Computed values

Formula  Symmetry  System  Functional  Remark  Result  experiment
ordered Si2.5Ge0.5N4  Cc  -0.8% uniaxial strain along [100]  GFN1-xTB (tight binding)  -  directionally averaged hole effective mass (harmonic mean) 2.419 m_e; E_strained − E_unstrained 0.507 meV per atom; uniaxial stress (+ tensile, − compressive) -1.745 GPa  -
Zr3WRu2Si3  Amm2  -  PBEsol  -  near-Fermi-level density of states (DOS, window half-width ≈ 0.2 eV) 0.380 states/eV per atom  -
titanium dioxide  Pnma  -1.5% biaxial strain in the (001) plane  GFN1-xTB (tight binding)  doubtful: it relaxed to a cell whose proportions differ from the given one's by over 8%  directionally averaged hole effective mass (harmonic mean) 1.947 m_e; E_strained − E_unstrained 1.033 meV per atom; average in-plane stress (σ_xx + σ_yy)/2 (tensile > 0) -0.659 GPa  unstrained TiO2 (anatase, I41/amd): hole mass 0.8 m_e (298 K)
Ti4CoAl7  Imm2  -  SevenNet-l3i5 (machine-learned potential)  -  wavenumber of the lowest-lying optical phonon at the Brillouin zone centre (negative if imaginary) 74.74 1/cm  -
CSi7  Pm  -  PBEsol  -  near-Fermi-level density of states (DOS, window half-width ≈ 0.2 eV) 0.095 states/eV per atom; G_H 64.77 GPa; VRH Young's modulus 161.2 GPa; Hill-averaged Poisson ratio 0.245; Vickers hardness H_V from an empirical formula 9.780 GPa; longitudinal wave velocity of the polycrystalline aggregate 8.712 km/s  -
Rb2K3Cl5  C2/m  -1% biaxial strain in the (001) plane  PBEsol  -  cell volume per atom 27.0 Å^3/atom  -
H2PbCo2As2O10  C2/m  -  PET-OMat-S (machine-learned potential)  -  cell volume per atom 11.3 Å^3/atom  -
sodium cobalt oxide  P-3m1  -  PBE  -  calculated energy gap 0.95 eV  -
NbW2Ta  P2/m  -2.4% biaxial strain in the (001) plane  LDA  -  near-Fermi-level density of states (DOS, window half-width ≈ 0.2 eV) 0.637 states/eV per atom; average v_F 6.230 10⁵ m/s  -
Lu2CoIn3  P63/mmc  spins ferromagnetic  PBEsol  -  unit cell dimension a 5.748 Å; unit-cell parameter c 8.647 Å; mass per unit volume 10.11 g cm⁻³; mean nearest-neighbour distance 2.852 Å  -
Be  P63/mmc  -  rev-vdW-DF2  -  single-crystal elastic constant C33 369.4 GPa; single-crystal elastic constant C44 165.5 GPa; Hill-averaged Poisson ratio 0.057; longitudinal wave velocity of the polycrystalline aggregate 13.13 km/s; polycrystalline shear wave velocity 8.998 km/s; Debye temperature Θ_D from the average sound velocity 1463 K  C33 349 GPa (hcp, 298 K), C44 162.5 GPa (hcp, single crystal, 298 K), Poisson's ratio 0.032 (polycrystal, 295 K), longitudinal speed of sound 12.9 km/s (typical value), transverse speed of sound 8.97 km/s (polycrystal, sintered), Debye temperature 1440 K (hcp)
ScYAl2O6  R3  -  MACE-MPA-0 (machine-learned potential)  -  cell volume per atom 10.9 Å^3/atom  -
KScHf2O6  Amm2  at 10 GPa  PBE  -  calculated energy gap 3.56 eV  -
CeAg2Ge2  I4/mmm  -  PBEsol  -  cell volume per atom 19.6 Å^3/atom  volume 20.30 Å³/atom (diffraction)
ordered GaSe0.25S0.75  -  isolated sheet, -0.8% uniaxial strain in its plane, at right angles to a shortest lattice vector  r2SCAN  doubtful  valence band maximum below the vacuum level 6.37 eV  -
ScNbH2  Pmmm  +1.2% biaxial strain in the (100) plane  r2SCAN  -  near-Fermi-level density of states (DOS, window half-width ≈ 0.2 eV) 0.381 states/eV per atom  -